Calculated properties

eta2-AlCu (-1.2% isotropic strain within the (001) plane) was studied in LDA, where its D(E) averaged from about 0.2 eV below to about 0.2 eV above E_F equals 0.196 states/eV per atom, its strain energy per atom equals 3.403 meV atom⁻¹ and its mean in-plane stress σ_∥ (positive = tensile) equals -3.301 GPa.

trigonal Sn3Ge5 (space group P3m1, no. 156) (under 2 GPa pressure) was studied in GFN1-xTB (tight binding), where its lowest zone-center optical phonon frequency (negative if imaginary) equals 10.94 cm-1.

In experiments on MgGeN2 (Pna21), the density is 4.41 g/cm³ (X-ray density, X-ray powder diffraction). trigonal magnesium germanium nitride (space group P3m1, no. 156) was studied in PBE, where its lattice parameter a equals 3.244 Å, its unit-cell edge length c equals 5.411 Å, its D_calc equals 4.207 g/cc and its nearest-neighbor distance averaged over all atoms equals 1.893 Å.

A 2D sheet of Sn2SSe was studied in HSE06, where its electron affinity χ equals 3.12 eV.

Within PET-OMat-S (machine-learned potential), rhombohedral In5PAs2Sb2 (space group R3m, no. 160) (+3% isotropic strain within the (0001) plane) is found to have an average volume per atom of 33.1 Å3/atom.

A 2D sheet of nickel chloride was studied in HSE06, where its maximum atom-resolved spin moment equals 1.642 μB.

CoCuAl2 (space group P4/mmm) was studied in LDA, where its average volume per atom equals 11.7 Å3/atom.

hexagonal Ti2Al3C4 (space group P63/mmc, no. 194) was studied in PET-OMAD-S (machine-learned potential), where its formation enthalpy equals -0.44 eV per atom.

rhombohedral In4Ga3Sb7 (space group R3m, no. 160) was studied in PET-OMat-S (machine-learned potential), where its c44 equals 17.56 GPa, its Poisson's ratio (Hill) equals 0.277, its empirically estimated Vickers hardness equals 2.985 GPa, its longitudinal wave velocity of the polycrystalline aggregate equals 3.462 km/s, its transverse acoustic velocity v_T in polycrystalline form equals 1.924 km/s and its Debye temperature derived from elastic moduli equals 197.3 K.

Within PBEsol, cubic CoCu2 (space group Fm-3m, no. 225) is found to have a mean Fermi speed of 1.521 10⁵ m/s, a DOS spin polarization near E_F of -79.22 % and a maximum atom-resolved spin moment of 1.442 μB.

In the lab, Y2O3 (Ia-3) shows a band gap of 5.6 eV (approximate). Within LDA+U, A-type yttrium oxide is found to have a computed lowest direct bandgap of 4.654 eV.

In experiments on SrTiO3 (Pm-3m), the volume is 11.91 Å³/atom (diffraction). Within PBEsol, cubic strontium titanate (space group Pm-3m, no. 221) is found to have an average volume per atom of 11.8 Å3/atom.

Within SevenNet-l3i5 (machine-learned potential), rhombohedral bismuth nickelate (space group R3c, no. 161) (remark: doubtful: it relaxed to a cell whose proportions differ from the given one's by over 8%) is found to have an average volume per atom of 12.8 Å3/atom.

Within r²SCAN+rVV10, monoclinic SnReS4 (space group P2/m, no. 10) is found to have a minimum first-shell coordination distance d_min of Sn of 2.590 Å and a distance from Sn to its farthest first-shell neighbor of 2.596 Å.

Within r2SCAN, tetragonal K2TaSbO6 (space group P4/mmm, no. 123) is found to have a D_calc of 6.285 g/cc, a nearest-neighbor distance averaged over all atoms of 2.150 Å, a lattice parameter a of 3.985 Å, a unit-cell edge length c of 7.935 Å and a Sb-site bond length averaged over the 6 nearest neighbours of 1.988 Å.

Within PET-OMat-S (machine-learned potential), orthorhombic Pt3Li3ZnSn (space group Pmm2, no. 25) (remark: without LO-TO splitting) is found to have a maximum zone-center phonon frequency (no LO-TO splitting) of 437 cm-1.

Experiment gives PbSe (Fm-3m) a band gap of 0.27 eV (approximate). rock-salt lead selenide (space group Fm-3m, no. 225) was studied in PBE, where its computed band gap equals 0.26 eV.

Within LDA, orthorhombic Li3PS2Se2 (space group Fmm2, no. 42) (remark: doubtful: it relaxed to a cell whose proportions differ from the given one's by over 8%) is found to have a formation enthalpy of -0.89 eV per atom.

orthorhombic MnPtNi2 (space group Pmm2, no. 25) was studied in PBE, where its magnetic moment per atom equals 1.34 Bohr magnetons per atom.

hexagonal MgZnAsF (space group P-6m2, no. 187) was studied in PET-MAD-S 1.6+D3(BJ) (machine-learned potential), where its lowest zone-center optical phonon frequency (negative if imaginary) equals -117.9 cm-1.

Within PBE, orthorhombic HfSi2O6 (space group C222, no. 21) is found to have an average volume per atom of 17.3 Å3/atom.

Fe3SnGe (space group R3m) (-2.25% biaxial strain in the (0001) plane) was studied in r2SCAN, where its computed band gap equals 0.00 eV.

Within PBEsol, tetragonal SnSi3 (space group P-4m2, no. 115) (in the unit cell of GeSi3) is found to have a nearest-neighbor distance averaged over all atoms of 2.341 Å and a Sn-site bond length averaged over the 4 nearest neighbours of 2.467 Å.

trigonal AuIn (space group P3m1, no. 156) was studied in PBE, where its lattice parameter a equals 3.601 Å, its unit-cell edge length c equals 24.77 Å, its D_calc equals 11.17 g/cc, its nearest-neighbor distance averaged over all atoms equals 2.888 Å, its minimum first-shell coordination distance d_min of Au equals 2.800 Å and its distance from Au to its farthest first-shell neighbor equals 2.893 Å.